- Al2Hg5I2Br6 in P-1: hybrid DFT (HSE06) calculated energy gap 1.53 eV
- AgPtPd2 in R-3m: DFT (r2SCAN) atomic volume 15.5 Å^3/atom
- B2H5Cl in P2_1: r²SCAN+rVV10 enthalpy of formation -0.23 eV per atom
- Rh5Ta4Sb5 in I-4: hybrid DFT (HSE06) calculated Eg^dir 1.99 eV
- Ca6Fe17O32 in Cm: r²SCAN+U (remark: the magnetic order is undecided) maximum on-site magnetic moment 3.97 μB, saturation magnetization 0.42 T, E(lowest non-FM order) − E(FM) -78 meV per magnetic atom
- FeMgBa2O6 in Fm-3m: hybrid DFT (HSE06) calculated energy gap 0.00 eV
- NiNbMg2B4 in R-3m: DFT (r2SCAN) shear elastic modulus 118 GPa, modulus of elasticity 281 GPa
- FeLiH2 in R-3m: DFT (r2SCAN) crystal density 3.53 g cm⁻³, cohesive energy per atom 2.50 eV per atom, total DOS at the Fermi energy 0.02 per eV per atom
- Fe2NaO3 in P-3m1: r²SCAN+rVV10 atomic volume 10.2 Å^3/atom [experimental value: volume 10.42 Å³/atom (diffraction)]
- CsNaAu in P-3m1: r²SCAN+rVV10 atomic volume 44.9 Å^3/atom
- ZnNd2BaS5 in I4/mcm: r²SCANh (remark: 4f levels left out) calculated Eg^dir 2.12 eV
- lead hafnium oxide (PbHfO3) in R3m: r²SCAN+rVV10 enthalpy of formation -2.81 eV per atom